{"compound": "rhombohedral FeNi", "space_group": "R-3m, rhombohedral", "method": "optB86b-vdW", "electronic DOS in a window of about ±0.2 eV centered on the Fermi energy [states/eV per atom]": 0.937, "average v_F [10⁵ m/s]": 3.395, "spin polarization ratio near the Fermi energy [%]": -45.67, "maximum atom-resolved spin moment [μB]": 2.376, "experiment": "Fe0.5Ni0.5 (alloy, Fm-3m): ordered moment = 2.54 μB (single crystal, for Fe, 300 K, disordered, neutron scattering)"}
{"compound": "osbornite (titanium mononitride)", "system": "(001) biaxial strain, ε = +1.2%", "method": "MEAM (force field)", "lowest zone-center optical phonon frequency (negative if imaginary) [cm-1]": 424.1}
{"compound": "monoclinic Ti4Si3Ge", "space_group": "P2/m, monoclinic", "method": "r2SCAN", "length of lattice vector a [Å]": 4.320, "lattice parameter b [Å]": 3.642, "cell length c [Å]": 7.575, "density ρ [g/cm³]": 4.862, "mean NN distance [Å]": 2.614, "conventional unit cell angle β [deg]": 93.45}
{"compound": "orthorhombic Zn4S2SeTe", "space_group": "Pmm2, orthorhombic", "method": "Stillinger-Weber (force field)", "remark": "without LO-TO splitting", "highest Γ-point phonon frequency [cm-1]": 443}
{"compound": "orthorhombic CdBiS2Cl", "space_group": "Pnma, orthorhombic", "system": "(100) biaxial strain, ε = -1%", "method": "PBE", "E_strained − E_unstrained [meV/atom]": 0.861, "mean in-plane stress (negative in compression) [GPa]": -0.577}
{"compound": "SrSnO3", "space_group": "P4/mbm", "system": "+1.6% biaxial strain in the (001) plane", "method": "PBE", "theoretical band gap [eV]": 1.15, "experiment": "unstrained SrSnO3 (Pnma): band gap = 4.1 eV"}
{"compound": "orthorhombic ZrTi3O8", "space_group": "C222, orthorhombic", "system": "-1.5% uniaxial strain parallel to [001]", "method": "GFN1-xTB (tight binding)", "E_strained − E_unstrained [meV/atom]": 1.211, "longitudinal stress in uniaxial tension (+) or compression (−) [GPa]": -2.394}
{"compound": "molybdenum(IV) sulfide", "system": "nanosheet", "method": "revPBE", "WF [eV]": 5.64}
{"compound": "CuNi2I6", "system": "nanosheet", "method": "r2SCAN", "remark": "doubtful", "WF [eV]": 5.71}
{"compound": "cubic LiAgO", "space_group": "F-43m, cubic", "method": "PBE", "remark": "without LO-TO splitting", "highest Γ-point phonon frequency [cm-1]": 237}
{"compound": "tetragonal HZO", "space_group": "I4_1/a, tetragonal", "method": "r2SCAN", "conduction-band effective mass [mₑ]": 0.90}
{"compound": "tetragonal La2RuAlO6", "space_group": "I4/m, tetragonal", "method": "MACE-MPA-0 (machine-learned potential)", "E_form [eV/atom]": -2.82}
{"compound": "Hf2VSnSe8", "space_group": "P-3m1", "method": "PBE+D3(BJ)", "V/N [Å³ per atom]": 23.3}
{"compound": "rhombohedral Zn2ZrTiO6", "space_group": "R-3, rhombohedral", "system": "R-3 ordering, 0% unlike pairs", "method": "LDA", "remark": "doubtful: it includes the strain energy of another functional's geometry", "ΔE relative to the R3 configuration [meV/atom]": 14.56}
{"compound": "orthorhombic tantalum(V) oxide", "space_group": "Pmm2, orthorhombic", "method": "LDA", "theoretical band gap [eV]": 2.06, "experiment": "Ta2O5 (phase not stated): band gap = 4.2 eV (300 K)"}
{"compound": "rhombohedral germanium monotelluride", "system": "(0001) biaxial strain, ε = -1.5%", "method": "PBEsol", "E_strained − E_unstrained [meV/atom]": 3.963, "mean in-plane stress (negative in compression) [GPa]": -1.591}
{"compound": "BiTeF", "space_group": "P63mc", "method": "GW (G0W0 from PBE)", "theoretical band gap [eV]": 1.38}
{"compound": "BaBiS2F", "space_group": "P4/nmm", "method": "PBE+D3(BJ)", "V/N [Å³ per atom]": 24.5}
{"compound": "tetragonal CuSn2ZnO4", "space_group": "P4mm, tetragonal", "method": "r2SCAN+rVV10", "E_form [eV/atom]": -1.17}
{"compound": "monoclinic Cs2AuCuO2", "space_group": "C2/m, monoclinic", "method": "r2SCAN", "lowest zone-center optical phonon frequency (negative if imaginary) [cm-1]": 29.68}
{"compound": "cubic Cs2PbCuBr6", "space_group": "Fm-3m, cubic", "method": "r2SCAN", "E_form [eV/atom]": -1.40}
{"compound": "monoclinic SnSi2Ge3", "space_group": "Cc, monoclinic", "system": "(001) biaxial strain, ε = +1.5%", "method": "PET-MAD-S 1.6 (machine-learned potential)", "E_strained − E_unstrained [meV/atom]": 4.961, "mean in-plane stress (negative in compression) [GPa]": 2.164}
{"compound": "trigonal TaNbS2Se2", "space_group": "P3m1, trigonal", "method": "r2SCAN+D3(BJ)", "E_form [eV/atom]": -1.10}
{"compound": "tetragonal yttrium niobate", "space_group": "P-4m2, tetragonal", "method": "r2SCAN", "V/N [Å³ per atom]": 11.5, "experiment": "YNbO4 (C2/c): volume = 12.36 Å³/atom (diffraction)"}